Calculated properties

When MoWO₅ (#107) (at 5 GPa) is calculated with PET-OMAD-S (machine-learned potential), the cell volume per atom is 16.8 Å^3/atom. When Ni2TeSe (P-6m2) is calculated with DFT (PBEsol), the cell volume per atom is 16.2 Å^3/atom. We ran PET-OMAD-S (machine-learned potential) on HfZrTi₂NbN₅ (#44) (+2% uniaxial deformation along [010]) and found that its cell volume per atom is 10.7 Å^3/atom. When W₄S₇Se (#156) (+0.5% biaxial strain parallel to (0001)) is calculated with PBE+D3(BJ), the cell volume per atom is 17.9 Å^3/atom. We ran r2SCAN+rVV10 on AlB₃N₄ (#25) and found that its cell volume per atom is 10.3 Å^3/atom. When Nb₆InGa (#200) is calculated with DFT (PBEsol), the cell volume per atom is 17.5 Å^3/atom. We ran PET-MAD-S 1.6+D3(BJ) (machine-learned potential) on V₂O₅ (#2) (+3% biaxial strain parallel to (100)) and found that its cell volume per atom is 13.0 Å^3/atom. Experiment gives unstrained V2O5 (Pmmn) a volume of 12.91 Å³/atom (diffraction). We ran DFT (PBE) on GaAlBAs₃ (#156) (+1.6% biaxial strain parallel to (0001)) and found that its cell volume per atom is 20.9 Å^3/atom.